Calculated properties

According to DFT-PBEsol, Mn3CoPt2Ni2 in C2/m has a magnetic moment of 1.62 Bohr magnetons per atom.
According to DFT-PBEsol, the (110) surface of Fe4Co in I4/m (13.3 Å film) has a nearest-neighbor distance averaged over all atoms of 2.406 Å, a vertical distance between the film's topmost and bottommost nuclei of 12.28 Å and a shortest interatomic distance of 2.351 Å.
At the DFT (LDA) level, the neutral Si(i) defect in orthorhombic PtSi (32-atom supercell) shows an electronic density of states near the Fermi level (within about 0.4 eV) of 0.331 states/eV per atom.
At the DFT-PBE level, the neutral v(O) defect in alpha-quartz SiO2 (27-atom supercell) shows a mean radial displacement of the defect's first coordination shell (positive outward) of -0.327 Å and a maximum host-atom displacement Δr_max of 0.662 Å.
At the r2SCAN+D4 level, the (010) surface of Ga2AlAs3 in Imm2 (6.0 Å film) shows a conduction band minimum below the vacuum level of 4.93 eV.
According to DFT-PBE, the neutral v(S) defect (4-fold site) in tetragonal Co9S8 in I4/mmm, no. 139 (34-atom supercell) has a mean radial displacement of the defect's first coordination shell (positive outward) of -0.390 Å and a maximum host-atom displacement Δr_max of 0.392 Å.
At the DFT-PBE level, a sheet of PbSiCTe (remark: doubtful) shows a conduction band minimum below the vacuum level of 3.70 eV.
At the DFT (r2SCAN) level, schafarzikite-type ZnSb2O4 shows a formation energy per atom of -1.48 eV atom⁻¹.
At the PW91 level, a (100) film of ReCoB (~8 Å thick, outermost Co replaced by Au) shows an electronic density of states near the Fermi level (within about 0.2 eV) of 0.649 states/eV per atom.
According to DFT-PBE, the (1 0 0) facet of tetragonal RhCuAl4 in I422, no. 97 (6.0 Å thick film) has an E_vac − E_F of 4.43 eV.
According to MACE-MPA-0 (machine-learned potential), the neutral Si(Ge) defect in tetragonal WMoGeSi3 in P4mm, no. 99 (24-atom host supercell, chemical potentials taken from the elemental phases) has a defect formation energy of -0.62 eV.
According to DFT-PBE, tetragonal SrTiO3 in I4/mcm, no. 140 has a formation energy per atom of -3.12 eV atom⁻¹. Measurements on SrTiO3 (perovskite, Pm-3m) find a formation enthalpy of -1653 kJ/mol (galvanic cell measurements).
At the PET-OMat-S (machine-learned potential) level, the neutral H(i) defect in marcasite FeS2 (supercell size: 48 atoms, chemical potential limit: Fe-rich) shows a defect formation energy of 1.36 eV.
According to DFT-PBEsol, Co3Pd in Imm2 (remark: without LO-TO splitting) has a highest optical phonon frequency at Γ of 305 cm⁻¹.
According to PW91, the neutral Li(i) defect in rhombohedral NaLiNb2O6 in R3, no. 146 (40-atom supercell) has a total spin moment m_s of the cell of 0.997 μB and a maximum local spin moment of 0.384 μB.
At the DFT (r2SCAN) level, the (0 1 0) facet of monoclinic In5GaAs6 in Cm, no. 8 (13.0 Å thick film) shows a conduction band minimum below the vacuum level of 4.30 eV.
At the DFT (r2SCAN) level, the (0 0 1) facet of B20 NiSi in P213, no. 198 (8.9 Å thick film) shows an E_vac − E_F of 4.80 eV. Experimentally, NiSi (Pnma) has a work function of 4.82 eV.
At the DFT-PBE level, tetragonal CoRuSi4 in P4/mmm, no. 123 shows an electronic density of states near the Fermi level (within about 0.4 eV) of 0.432 states/eV per atom and a largest normal-mode wavenumber at the simulation cell's Brillouin-zone center of 415.6 cm⁻¹.
According to PET-OMAD-S+D3(BJ) (machine-learned potential), monoclinic ZrPtS2Se2 in Pm, no. 6 (remark: without LO-TO splitting) has a highest optical phonon frequency at Γ of 346 cm⁻¹.
At the r2SCAN+rVV10 level, a sheet of SnSb2Te4 in R-3m (1 layer) shows a VBM depth below vacuum of 5.01 eV.
At the DFT (r2SCAN) level, a sheet of monoclinic Hf2Zr3S10 in C2/m, no. 12 (1L) shows a calculated min. direct gap of 1.560 eV.
At the DFT-PBE level, beta-AlGaO3 in C2/m shows a calculated E_gap of 2.95 eV. In experiments on AlGaO3 (alloy, R-3c), the band gap is 6.45 eV (film, XPS energy-loss onset).
At the DFT (LDA) level, a sheet of 6H-CdI2 in P-3m1, no. 164 (layer count 4) shows a cleaving energy of 0.12 J/m^2.
At the r2SCAN+rVV10 level, monoclinic Hf2Ti4C3N3 in Cm, no. 8 shows an electronic density of states near the Fermi level (within about 0.4 eV) of 0.295 states/eV per atom.
At the DFT-PBEsol level, rock-salt LiCl in Fm-3m shows a volume per atom of 16.2 Å^3/atom. In the lab, LiCl (Fm-3m) shows a volume of 17.00 Å³/atom (diffraction).
According to DFT (r2SCAN), a (001) film of Te (about 10 Å thick) has a calculated E_gap of 0.00 eV.
At the HSE06+D3(BJ) level, the (11-20) facet of trigonal HgCd2S2Se in P3m1, no. 156 (4.2 Å thick film) shows a VBM depth below vacuum of 6.27 eV.
At the DFT-PBEsol level, the neutral C(i) defect in alpha-MoSi2 (27-atom supercell) shows a maximum host-atom displacement Δr_max of 0.257 Å.
At the DFT-PBEsol level, CsRbSnI4Br2 in I-4m2 shows a volume per atom of 40.0 Å^3/atom.
According to DFT-PBE, tetragonal LaSH in P4/nmm, no. 129 (remark: without LO-TO splitting) has a highest optical phonon frequency at Γ of 968 cm⁻¹.
According to MACE-MPA-0 (machine-learned potential), the (0 0 1) facet of monoclinic RhNi2Al3 in C2/m, no. 12 (12.4 Å thick film) has a surface energy σ of 1.46 J/m^2.
At the DFT (LDA) level, a neutral K vacancy in KSc3VP4 in P-43m (36-atom cell, from the pure elements) shows a defect formation energy of 2.04 eV.